| formula | space group | expt. | theory | remark | result |
|---|---|---|---|---|---|
| hexagonal NbV3Te8 | P-6m2, no. 187 | - | r2SCAN+rVV10 | the magnetic order is undecided | maximum atomic magnetic moment μ_max 1.29 μB; magnetisation μ0M 0.15 T; abs(P(EF)) 30 %; energy of the lowest non-ferromagnetic order relative to the ferromagnetic state -2 meV per magnetic atom |
| Na2CoGeO4 | Pc | volume = 13.38 Å³/atom (diffraction) | r2SCAN+U | - | volume per atom 13.3 Å3/atom |
| TaMnSi | P-62m | - | DFT-r2SCAN | - | formation enthalpy -0.56 eV per atom |
| monoclinic HfNbO4 | C2/m, no. 12 | - | DFT-r2SCAN | - | volume per atom 12.2 Å3/atom |